At the v2-sregTM level, a neutral Cs interstitial in Cs2HgI4 (P21) (28-atom cell) shows a maximum spin magnetic moment on a single atom of 0.274 μ_B.
At the LDA+U level, CdI2-type CoBr2 shows a maximum spin magnetic moment on a single atom of 2.573 μ_B. In experiments on it, the ordered moment is 2.8 μB (hexagonal, for Co, neutron diffraction).
At the HSE06 level, a C(O) center (next to 2 Zr) in Ruddlesden-Popper Ba2ZrO4 (No. 139) (substituted fraction x = 1/20) (remark: doubtful: differences from other cells or methods may come from unequal k-meshes, smearings or other settings) shows a maximum spin magnetic moment on a single atom of 1.165 μ_B.
At the HISS level, the (100) facet of FeSO4 (No. 31) (11.9 Å thick film) (remark: not the ground state; doubtful: the result may have an error that comes from the set-up or the analysis) shows a maximum spin magnetic moment on a single atom of 3.604 μ_B.
According to AM05, Cs2NaMnH6 (P-3m1) has a maximum spin magnetic moment on a single atom of 1.983 μ_B.
At the HSE12 level, Fe2GeO5 (No. 63) shows a maximum spin magnetic moment on a single atom of 4.161 μ_B.
At the revTPSS level, CaFeOSe (P21) shows a maximum spin magnetic moment on a single atom of 3.260 μ_B. When CaFeOSe (Cmc21) is measured, the ordered moment is 3.52 μB (for Fe, 5 K, powder neutron diffraction).
According to HISS, Fe5O8 (No. 12) has a maximum spin magnetic moment on a single atom of 4.245 μ_B.
According to PBEsol, a two-dimensional structure of UO2Br has a maximum spin magnetic moment on a single atom of 0.841 μ_B.
At the PBEsol level, the (001) facet of Li-aegirine (LiFeSi2O6) (No. 15) (9.9 Å thick film) (remark: not the ground state) shows a maximum spin magnetic moment on a single atom of 3.656 μ_B.
At the HSE03 level, WMo2VSe8 (No. 156) shows a maximum spin magnetic moment on a single atom of 1.237 μ_B.
According to HSE06, the (001) facet of LiUN2 (No. 141) (11.0 Å thick film) has a maximum spin magnetic moment on a single atom of 0.883 μ_B.
According to optB88-vdW, the (010) facet of double perovskite La2CoPtO6 (5.8 Å thick film) has a maximum spin magnetic moment on a single atom of 1.865 μ_B.
According to WC, the (10-10) facet of Cs2SrMnBr6 (No. 164) (13.3 Å thick film) has a maximum spin magnetic moment on a single atom of 4.513 μ_B.
At the PBEsol level, Na2UF6 (No. 147) (remark: doubtful) shows a maximum spin magnetic moment on a single atom of 1.650 μ_B.
According to CAM-B3LYP, a neutral Vac(P) center in MgMnVP2O8F2 (No. 2) (calculated in a cell of 30 atoms) (remark: doubtful: the result may have an error that comes from the set-up or the analysis) has a maximum spin magnetic moment on a single atom of 3.179 μ_B.
According to PBEsol, the (010) facet of Y6CoBr10 (No. 2) (8.0 Å thick film) has a maximum spin magnetic moment on a single atom of 0.069 μ_B.
At the PBEsol level, uraninite (UO2) shows a maximum spin magnetic moment on a single atom of 1.960 μ_B. When UO2 (Fm-3m) is measured, the ordered moment is 1.74 μB (fluorite, for U).
At the r2SCAN+rVV10 level, Ag2PbMnCl6 (No. 148) shows a maximum spin magnetic moment on a single atom of 4.555 μ_B.
According to r²SCAN, the (10-10) facet of Li3CeSb2 (No. 164) (3.9 Å thick film) has a maximum spin magnetic moment on a single atom of 1.035 μ_B.
According to r²SCAN, Mo substituting for Si in Si2N2O (Cmc21) (1 in 24) (remark: doubtful: two programs disagree under PBEsol) has a maximum spin magnetic moment on a single atom of 1.058 μ_B.
According to PBEsol+SOC, a two-dimensional structure of Mg2MnCl6 (No. 12) (1-layer slab) has a maximum spin magnetic moment on a single atom of 4.430 μ_B and a maximum absolute site-resolved orbital moment m_orb of 0.003 μ_B.
According to rev-vdW-DF2, Li2RuBr6 (R-3) has a maximum spin magnetic moment on a single atom of 1.314 μ_B.
According to PBEsol, CrOF3 (No. 76) has a maximum spin magnetic moment on a single atom of 0.814 μ_B.
According to PBEsol+SOC, K2FeO6I (Fm-3m) (remark: not the ground state) has a maximum spin magnetic moment on a single atom of 3.891 μ_B and a maximum absolute site-resolved orbital moment m_orb of 0.024 μ_B.
At the r²SCAN level, the (010) facet of Na2CrF4 (No. 14) (18.7 Å thick film) shows a maximum spin magnetic moment on a single atom of 3.265 μ_B.
At the vdW-DF-C09 level, a two-dimensional structure of MgMoF6 (No. 12) (1-layer slab) shows a maximum spin magnetic moment on a single atom of 1.584 μ_B.
At the r²SCAN level, a neutral O vacancy (site 1 of 2) in Tl2Cr2PbO8 (R-3m) (26-atom cell) (remark: doubtful) shows a maximum spin magnetic moment on a single atom of 1.586 μ_B.
According to r²SCAN, a neutral F(i) center in AcHgO6I (No. 149) (calculated in a cell of 27 atoms) has a maximum spin magnetic moment on a single atom of 0.150 μ_B.
According to PBEsol, a Sb(Cu) center in ilmenite-type CuVO3 (No. 148) (substituted fraction x = 1/8) (remark: doubtful: two programs disagree under PBEsol) has a maximum spin magnetic moment on a single atom of 0.848 μ_B.
According to HSE06, Re substituting for Ge in MgLa2GeO6 (R-3) (1 in 4) (remark: doubtful: two programs disagree under PBEsol) has a maximum spin magnetic moment on a single atom of 1.671 μ_B.
At the PBEsol level, Mg3MnN3 (No. 143) shows a maximum spin magnetic moment on a single atom of 1.489 μ_B.